First-principles data

When HfZr2CN2 in P3m1 (at a pressure of 6 GPa) is calculated with PET-OMat-S (machine-learned potential), the V/N is 12.0 Å^3/atom.

When HInO2 in Pmn2_1 is calculated with PBE, the cell length a is 3.337 Å, the b lattice parameter is 4.643 Å, the c is 5.373 Å, the ρ_calc is 5.898 g/cc and the average nearest-neighbor distance ⟨d_NN⟩ is 1.446 Å. In the lab, it shows a = 3.27, b = 4.56, c = 5.26 Å (diffraction, on the paper's own axes) and a density of 6.25 g/cm³ (X-ray density).

When CoZnO2 in R-3m (initial space group C2/m) is calculated with rigid-ion Morse (force field), the V/N is 9.3 Å^3/atom.

When NiAs-type MgSe in P6_3/mmc is calculated with r2SCAN+D3(BJ), the energy relative to zinc blende is -20.24 meV per atom.

When KScZr2O6 in Amm2 is calculated with SevenNet-0+D3(BJ) (machine-learned potential), the formation enthalpy is -3.07 eV atom⁻¹.

We ran PBEsol on HfGeSi2O8 in P3m1 and found that its calculated band gap is 4.24 eV.

When LaYO3 in P3m1 (at a pressure of 2.5 GPa) is calculated with PBE0@PBE, the calculated minimum direct energy gap is 6.975 eV.

When Sr2SO in P4/mmm is calculated with PBEsol, the V/N is 22.3 Å^3/atom.

We ran r2SCAN on ordered Sn0.5Ge0.5S0.5Te0.5 in R3m and found that its hole effective mass m_h* harmonically averaged over directions is 0.310 m_e.

When Mg5Zn2O7 in I4/mmm is calculated with SevenNet-l3i5 (machine-learned potential), the modulus of rigidity (Hill average) is 88.40 GPa, the VRH-averaged elastic modulus E is 221.9 GPa, the elastic modulus C11 is 279.8 GPa, the elastic modulus C12 is 70.68 GPa, the elastic modulus C13 is 102.8 GPa and the elastic modulus C33 is 248.0 GPa.

We ran MS2 on NbWCSi in P4/mmm and found that its electronic density of states near the Fermi level (within about 0.2 eV) is 0.588 states/eV per atom and its average Fermi velocity is 5.461 10⁵ m/s.

When Ga2AlPAs2 in P3m1 (uniaxially strained by -1.2% along [0001]) is calculated with GW (G₀W₀@LDA), the calculated minimum direct energy gap is 1.203 eV.